Computed values

| Formula | Symmetry | System | Functional | Remark | Result | expt. |
|---|---|---|---|---|---|---|
| YRuO3 | Pnma | - | r2SCAN | - | theoretical density 6.91 g cm⁻³; E_hull (compound itself excluded from the hull) 76 meV/atom; E_coh 6.23 eV per atom | - |
| CaAg4Ga2 | P4_2/mnm | - | r2SCAN | - | theoretical density 7.49 g cm⁻³; E_hull (compound itself excluded from the hull) 49 meV/atom; E_coh 2.96 eV per atom; N(EF) 0.36 per eV per atom | - |
| Hf2Co | I4/mcm | - | r2SCAN | - | theoretical density 12.85 g cm⁻³; E_hull (compound itself excluded from the hull) 63 meV/atom; E_coh 6.03 eV per atom; N(EF) 0.67 per eV per atom | - |
| CoGa3 | P4_2/mnm | (212) slab, without spin polarization | r2SCAN | - | surface energy 1.19 J m⁻² | - |
| Zr2Zn | I4/mmm | (001) slab | r2SCAN | - | electron work function 4.05 eV | - |
| FeP4O11 | P-1 | - | r²SCAN+U | - | ΔEf -2.27 eV per atom | - |
| scheelite calcium tungstate | - | - | HSE06 | - | calculated min. direct gap 5.71 eV | - |
| KHS3 | P2_1 | - | HSE06 | - | calculated bandgap energy 2.87 eV | - |
| Bi4Ti3O12 | I4/mmm | - | r2SCAN | - | V_avg (vs. Li, lower cutoff 1.5 V) 2.19 V; Li storage capacity down to 1.5 V 275 mAh/g; ΔV/V0 after Li uptake to a lower cutoff of 1.5 V 73 %; fraction of the capacity that full reduction of Bi could account for 100 % | - |
| CsCeMnO3 | Cmcm | - | a test of r²SCAN+U's magnetic order (no splitting calculated) | not an altermagnet | average altermagnetic spin splitting (HSE06) 0.000 eV | - |
| Co21Al2B6 | Fm-3m | - | r2SCAN | - | compression modulus 236 GPa | - |
| Cr2Rh2C | R-3m | - | r2SCAN | - | theoretical density 9.43 g cm⁻³; E_hull (compound itself excluded from the hull) 90 meV/atom; E_coh 5.12 eV per atom; N(EF) 0.72 per eV per atom | - |
| KNiSbO4 | Cm | - | r²SCAN+U | - | maximum local magnetic moment 1.68 μ_B; magnetization 0.00 T; energy of the lowest non-ferromagnetic order relative to the ferromagnetic state -5 meV per magnetic atom | - |
| Cs3MnH5 | I4/mcm | - | r2SCAN | - | theoretical density 3.49 g cm⁻³; E_hull (compound itself excluded from the hull) -28 meV/atom; E_coh 2.14 eV per atom | - |
| BiIrS | P213 | - | HSE06 | - | net magnetization 0.00 μB/atom | - |
| ZrNb3C4 | R-3m | - | r2SCAN | - | compression modulus 291 GPa | - |
| BaSiTeO6 | P312 | - | r2SCAN | - | theoretical density 5.14 g cm⁻³; E_hull (compound itself excluded from the hull) 18 meV/atom; E_coh 5.18 eV per atom | - |
| Sm2MnTiO6 | P2_1/c | - | HSE06 | 4f levels left out | calculated min. direct gap 2.88 eV | - |
| HfV3O9 | Cc | - | r²SCAN+U | - | compression modulus 37 GPa | - |
| A15 V3Ni | - | - | r²SCAN+rVV10 | - | cell volume per atom 12.4 Å³ per atom | - |
| Cu3Nb2O8 | P-1 | - | r²SCAN+U | - | calculated min. direct gap 1.91 eV; bandgap calculated with spin–orbit coupling (SOC) 1.82 eV | Cu3Nb2O8 (P-1): band gap 2.5 eV (film, 145 nm, 295 K, UV-vis absorption edge) |
| La3Th3Si4 | Amm2 | (012) slab | r2SCAN | - | surface energy 1.17 J m⁻² | - |
| Ta2AuAl3 | P6_3/mmc | - | r2SCAN | - | excess of occupied over unoccupied states in the immediate vicinity of EF 38.8 %; smaller of the densities of states just below and just above the Fermi level 0.15 per eV per atom | - |
| sarcopside-type Ni3(PO4)2 | P21/c | - | r²SCAN+U | the magnetic order is undecided | maximum local magnetic moment 1.72 μ_B; magnetization 0.17 T; energy of the lowest non-ferromagnetic order relative to the ferromagnetic state -5 meV per magnetic atom | - |
| NbV2O6 | P1 | - | r2SCAN | - | net magnetization 0.00 μB/atom | - |
| Sb2(SO3)2(SO4) | C2/c | start: r²SCAN | GW (G0W0 from r²SCAN) | - | calculated bandgap energy 6.40 eV | - |
| Sr2Cu4Zn5 | Fmmm | - | r2SCAN | - | cell volume per atom 18.2 Å³ per atom | - |
| ordered Hf0.25Ti0.75 | P6_3/mmc | - | the RPA on the volume (on r²SCAN's orbitals) | - | volume in the random-phase approximation 18.79 Å³ per atom | - |
| KSrCl3 | R-3 | - | r²SCAN+rVV10 | - | calculated bandgap energy 5.94 eV | - |
| NaGe3P3 | Pmc2_1 | - | r²SCAN, of the electrons alone, at long wavelengths | - | RI 2.899; refractive index anisotropy (Δn) 0.592 | - |
| La2TiN3 | C2/c | (10-1) slab | r2SCAN | - | electron work function 2.18 eV | - |
| La2PbTe | R-3m | - | r²SCAN+rVV10 | - | compression modulus 51 GPa | - |